We ran r2SCAN shifted to the HSE06 gap + spin-orbit coupling on Bi2Se3 [C2/m] and found that its n(0) is 4.20, its electronic part of the relative permittivity (εel) is 17.6, its refractive index at a wavelength of 589 nm is 4.29, its zero-frequency electronic birefringence Δn(0) is 0.605, its birefringence Δn at 589 nm is 1.854 and its direct absorption onset at α = 1 μm⁻¹ is 0.75 eV. As measured, Bi2Se3 (R-3m) has an electronic permittivity of 25.6 (in the basal plane, infrared reflectivity).

We ran r2SCAN shifted to the HSE06 gap on TlSmMo2O8 [P4/nnc] and found that its n(0) is 2.10, its electronic part of the relative permittivity (εel) is 4.42, its refractive index at a wavelength of 589 nm is 2.16, its zero-frequency electronic birefringence Δn(0) is 0.030, its birefringence Δn at 589 nm is 0.035 and its νd is 25.

When C20H14N2O8 [P-1] is calculated with r2SCAN+rVV10 shifted to the HSE06 gap, the n(0) is 1.89, the electronic part of the relative permittivity (εel) is 3.58, the refractive index at a wavelength of 589 nm is 2.00, the zero-frequency electronic birefringence Δn(0) is 0.685, the birefringence Δn at 589 nm is 0.847 and the direct absorption onset at α = 1 μm⁻¹ is 2.30 eV.

When PuCa2NaO6 [P2_1/c] is calculated with r2SCAN shifted to the HSE06 gap, the n(0) is 2.06, the electronic part of the relative permittivity (εel) is 4.26, the refractive index at a wavelength of 589 nm is 2.15, the zero-frequency electronic birefringence Δn(0) is 0.037, the birefringence Δn at 589 nm is 0.042 and the νd is 15.

We ran r2SCAN shifted to the HSE06 gap + spin-orbit coupling on InTlPo2 [I4/mcm] and found that its n(0) is 4.61, its electronic part of the relative permittivity (εel) is 21.2, its refractive index at a wavelength of 589 nm is 3.72, its zero-frequency electronic birefringence Δn(0) is 0.318, its birefringence Δn at 589 nm is 0.375 and its direct absorption onset at α = 1 μm⁻¹ is 0.53 eV.

We ran r2SCAN shifted to the HSE06 gap on Li3AsSe4 [Pmn2_1] and found that its n(0) is 2.26, its electronic part of the relative permittivity (εel) is 5.12, its refractive index at a wavelength of 589 nm is 2.45, its zero-frequency electronic birefringence Δn(0) is 0.036, its birefringence Δn at 589 nm is 0.057 and its direct absorption onset at α = 1 μm⁻¹ is 2.67 eV.

When Rb2Sr2IrO6 [C2/m] is calculated with r2SCAN shifted to the HSE06 gap, the n(0) is 2.01, the electronic part of the relative permittivity (εel) is 4.02, the refractive index at a wavelength of 589 nm is 2.20, the zero-frequency electronic birefringence Δn(0) is 0.106, the birefringence Δn at 589 nm is 0.194 and the direct absorption onset at α = 1 μm⁻¹ is 2.45 eV.

When ZrRbCs2Cl6 [R-3m] is calculated with r2SCAN+rVV10 shifted to the HSE06 gap, the n(0) is 1.71, the electronic part of the relative permittivity (εel) is 2.92, the refractive index at a wavelength of 589 nm is 1.59, the zero-frequency electronic birefringence Δn(0) is 0.022, the birefringence Δn at 589 nm is 0.008 and the direct absorption onset at α = 1 μm⁻¹ is 1.66 eV.